## InGaSb2O8 (space group P-1)
HSE06 results
average volume per atom: 11.5 Å³/atom

## Na2YGaS4 (space group I-4)
r2SCAN results
average volume per atom: 26.4 Å³/atom

## CuBiW2O8 (space group P1)
DD-r²SCANH results
calculated minimum direct band gap: 2.539 eV
experimental value: smallest direct gap 1.95 eV (powder, optical absorption)

## cubic Na2InPb (space group F-43m)
PET-OMAD-S (machine-learned potential) results
lowest q = 0 optical phonon frequency ν_opt (minus sign if imaginary): 69.82 1/cm